At the LDA level, Ta2O5 (Pmm2, No. 25) (biaxial ε_∥ = -0.8%, (001) plane) shows a hole effective mass m_h* harmonically averaged over directions of 1.880 m₀, an E_strain of 2.192 meV per atom and a mean biaxial stress (tension positive) of -3.295 GPa. At the PBE level, BaMgTe2O7 (Ama2, No. 40) (under uniaxial strain of +3% in the [100] direction) shows an average volume per atom of 14.9 Å³ per atom. Experimentally, unstrained BaMgTe2O7 (Ama2) has a volume of 14.04 Å³/atom (296 K, diffraction).